## CrNbS2 [Pc, no. 7]
r²SCAN+rVV10 results
volume: 15.9 Å³/atom

## Sc4As3 [Pnma]
r²SCAN+rVV10 results
volume: 21.2 Å³/atom

## Cu2Te [Fm-3m]
r²SCAN+rVV10 results
volume: 18.8 Å³/atom

## Zr2IrSn [P21/m, no. 11]
r2SCAN results
volume: 21.7 Å³/atom

## Cu4O [C2/m, no. 12]
r2SCAN results
volume: 12.2 Å³/atom

## NiSc2O5 [C2/m, no. 12]
r²SCAN+U results
volume: 11.3 Å³/atom

## NbVF6 [P-1, no. 2]
r²SCAN+U results
volume: 14.5 Å³/atom

## FeScO3 [Cm]
r2SCAN results
volume: 11.4 Å³/atom

## NaV3O6 [P63/m, no. 176]
r2SCAN results
volume: 10.5 Å³/atom

## SiSe4 [Iba2, no. 45]
r²SCAN+rVV10 results
volume: 29.1 Å³/atom

## YGaO2 [P21/m, no. 11]
r2SCAN results
volume: 15.6 Å³/atom

## NiIr2O5 [C2/m]
r²SCAN+U results
volume: 11.6 Å³/atom

## 3R-zirconium dichloride [R3m, no. 160]
r2SCAN results
volume: 22.6 Å³/atom
lab value: volume 21.33 Å³/atom (diffraction)

## GeTeS [P21/c, no. 14]
r2SCAN results
volume: 31.4 Å³/atom

## Fe3Co4Si [P4/mbm, no. 127]
r2SCAN results
volume: 11.2 Å³/atom

## HfCu2 [I4/mmm, no. 139], spin-unpolarized
r2SCAN results
volume: 14.8 Å³/atom

## MnGe [P4/mmm]
r2SCAN results
volume: 15.2 Å³/atom

## Cs5GeO3(NH)(NH2) [C2/m, no. 12]
r2SCAN results
volume: 21.6 Å³/atom

## Cs2Te [Fm-3m]
r²SCAN+rVV10 results
volume: 58.0 Å³/atom

## ZnNiCr4Te8 [F-43m, no. 216]
r2SCAN results
volume: 25.4 Å³/atom

## SrLa3SbSe4 [Pnma]
r2SCAN results
volume: 31.2 Å³/atom

## PtIn2Te5 [R-3m, no. 166]
HSE06+D3 results
volume: 26.3 Å³/atom

## AlSbSiO6 [P312]
r²SCAN+rVV10 results
volume: 9.1 Å³/atom

## NaPb3PmO5 [P21/m, no. 11]
r2SCAN results
volume: 19.7 Å³/atom

## Li2Sc3P3S [P4/mmm, no. 123]
r2SCAN results
volume: 17.4 Å³/atom

## Ti3NbAs5 [R3m]
r²SCAN+rVV10 results
volume: 18.3 Å³/atom

## Mn2Au3Sb3 [P4/mmm, no. 123]
r²SCAN+rVV10 results
volume: 21.2 Å³/atom

## CuAlSnF7 [P1, no. 1]
r²SCAN+rVV10 results
volume: 12.1 Å³/atom

## MgGa2TiO6 [P-1, no. 2]
r2SCAN results
volume: 10.9 Å³/atom

## GeNbO4 [Cc, no. 9]
r2SCAN results
volume: 11.8 Å³/atom

## LiMgTiSbO6 [R3]
r²SCAN+U results
volume: 10.7 Å³/atom

## CrAuAl2 [Fm-3m, no. 225]
r2SCAN results
volume: 15.5 Å³/atom